| formula | symmetry | case | theory | result | measured |
|---|---|---|---|---|---|
| CdHg₃SSe₂Te | Cm, No. 8 | - | r2SCAN meta-GGA | formation energy per atom -0.35 eV atom⁻¹ | - |
| Hf₂SiPTe₂ | P4̄m2, No. 115 | - | r2SCAN+D3(BJ) | density of electronic states g(E) within roughly 0.4 eV on either side of the Fermi level 0.216 states/eV per atom; Γ-point frequency of the computational cell's topmost phonon branch 383.1 cm⁻¹ | - |
| MgCd2ZnSe4 | Pmm2 | - | vdW-DF-cx | volume per atom 26.3 A^3/atom | - |
| FeNi₄ | Immm, No. 71 | - | WC | total magnetic moment per atom 1.05 μB/atom | FeNi4 (fcc, Fm-3m): saturation moment per atom = 1 μB (0 K) |
| Ga₃AlP₃N | R3m, No. 160 | - | HSE06 hybrid DFT | calculated energy band gap 0.84 eV | - |
| MgTe | R3̄m, No. 166 | +0.5% biaxial strain in the (0001) plane | r2SCAN+D3(BJ) | a 4.641 Å; cell length c 21.26 Å; ρ 3.818 g cm⁻³; average nearest-neighbor distance 2.788 Å; shortest bond length from Mg to its first coordination sphere 2.788 Å; maximum first-shell bond length around magnesium 2.880 Å | unstrained MgTe (wurtzite, P63mc): density = 3.85 g/cm³ |
| In3GaAsPSb2 | Cm | -1% biaxial strain in the (001) plane | HISS | volume per atom 28.4 A^3/atom | - |
| Mg₂CdZnO₄ | R3̄m, No. 166 | - | N12 | K0 163 GPa | - |
| ZrTi₂N | Cmmm, No. 65 | on the lattice of ZrTi2O | DFT (PBEsol) | electron-phonon resistivity at 300 K 16.1 micro-ohm cm | - |
| NaBeAs | P4/nmm, No. 129 | - | PBEsol+D3(BJ) | mh* (harmonic average over directions) 0.275 m_0; Voigt–Reuss–Hill shear modulus 37.17 GPa; aggregate Young's modulus Y (VRH) 91.44 GPa; energy per atom referenced to the P63/mmc structure -33.90 meV/atom; Poisson's ratio (Hill) 0.230 | - |
| VZrS₃Te | P3m1, No. 156 | on the lattice of HfZrS3Te | DFT-LDA | calculated energy band gap 0.00 eV | - |
| BaAg2 | P6/mmm | - | r2SCAN meta-GGA | volume per atom 29.8 A^3/atom | BaAg2 (Imma): volume = 27.99 Å³/atom (293 K, diffraction) |
| Cu₂FeBr₄ | I4̄2m, No. 121 | - | HSE06 hybrid DFT | formation energy per atom -0.76 eV atom⁻¹ | - |
| CaTlO₆I | P312, No. 149 | on the lattice of BaTlO6I | CAM-B3LYP | calculated direct band gap 5.790 eV | - |
| K₂NaInI₄ | P2/m, No. 10 | - | PET-OMAD-S (machine-learned potential) | Voigt–Reuss–Hill shear modulus 6.09 GPa; aggregate Young's modulus Y (VRH) 16.11 GPa; Poisson's ratio (Hill) 0.323; aggregate compressional wave velocity VP 2.483 km/s; speed of sound (shear waves, polycrystal) 1.270 km/s; elastic Debye temperature θD 124.1 K | - |
| Ag₂TiSeTe₂ | Cmc2₁, No. 36 | - | BEEF-vdW | volume per atom 31.0 A^3/atom | - |
| MgZnO₂ | P3̄m1, No. 164 | at 5 GPa | r2SCAN meta-GGA | volume per atom 9.3 A^3/atom | - |
| Pd₄Zn₂InSn | P4/mmm, No. 123 | - | DFT (PBEsol) | volume per atom 15.6 A^3/atom | - |
| Mg₅ZnO₆ | P2/m, No. 10 | - | HSE06 hybrid DFT | calculated energy band gap 5.51 eV | - |
| Hf₂Ag | I4/mmm, No. 139 | on the lattice of Ti2Ag | DFT (PBEsol) | electron-phonon resistivity at 300 K 17.5 micro-ohm cm | - |
| SrYNO | P4/mmm, No. 123 | - | MACE-MPA-0 (machine-learned potential) | lowest zone-center optical phonon frequency (negative if imaginary) -139.9 cm⁻¹ | - |
| MgHg₄STe₄ | I4̄m2, No. 119 | - | MACE-MPA-0 (machine-learned potential) | volume per atom 34.5 A^3/atom | - |
| TaTiB₄ | Pmmm, No. 47 | 1 + 1 superlattice | DFT (PBEsol) | volume per atom 8.7 A^3/atom | - |
| Ni₂Co₃Pd | P6̄m2, No. 187 | -1.5% biaxial strain in the (11-20) plane | DFT (PBEsol) | volume per atom 11.1 A^3/atom | - |